Computed values

Within GGA-PBEsol, In3S4 (Fd-3m) (-2% biaxial strain in the (001) plane) is found to have a volume of 24 Å³/atom. In experiments on unstrained In3S4 (Fd-3m), the volume is 22.02 Å³/atom (diffraction).

monoclinic AgCdInSe₃ (Cm, no. 8) (Cm order with 57% unlike pairs) was studied in HSE06, where its volume equals 29 Å³/atom.

Within r2SCAN+D3(BJ), trigonal ZrV₂SnSe₈ (P3̄m1, no. 164) (no spin) is found to have a volume of 23 Å³/atom.

Within GGA-PBEsol, hexagonal Gd₃NiAl₃Ge₂ (P6̄2m, no. 189) is found to have a volume of 19 Å³/atom.

monoclinic Hf₅TiC₂N₄ (C2/m, no. 12) was studied in PET-MAD-S 1.6 (machine-learned potential), where its volume equals 12 Å³/atom.

Sr2SnPtO6 (Fm-3m) was studied in rSCAN, where its volume equals 13 Å³/atom.

orthorhombic Zn₂Hg₂SSe₂Te (Amm2, no. 38) was studied in MACE-MPA-0 (machine-learned potential), where its volume equals 28 Å³/atom.

Within HSE06, triclinic Sc₄CSeS₂ (P1̄, no. 2) (+1.2% biaxial strain in the (001) plane) is found to have a volume of 17 Å³/atom.

cubic Na₃TeF (Pm3̄m, no. 221) (+1% biaxial strain in the (001) plane) was studied in HSE06, where its volume equals 21 Å³/atom.

Within SevenNet-0+D3(BJ) (machine-learned potential), triclinic C₈H₉BrN₂O₃ (P1̄, no. 2) (remark: doubtful: it relaxed to a cell whose proportions differ from the given one's by over 8%) is found to have a volume of 11 Å³/atom. Measurements on it find a volume of 10.96 Å³/atom (298 K, diffraction).

Within HSE03, FeSi-type ZrSb is found to have a volume of 23 Å³/atom.

L12 CrPd3 (Pm-3m) (+1.6% biaxial strain in the (001) plane) was studied in r²SCAN, where its volume equals 15 Å³/atom.

La2IrO5 (I4/m) (-1.6% biaxial strain in the (100) plane) was studied in MACE-MPA-0 (machine-learned potential), where its volume equals 15 Å³/atom.

Within LDA, tetragonal Cs₂MnF₅ (P4/mmm, no. 123) (remark: not the ground state) is found to have a volume of 20 Å³/atom.

Within HSE06+D3(BJ), trigonal Ca₂TeCl₂ (P3̄m1, no. 164) is found to have a volume of 27 Å³/atom.

tetragonal LaPt₂Ge₂ was studied in r²SCAN, where its volume equals 19 Å³/atom.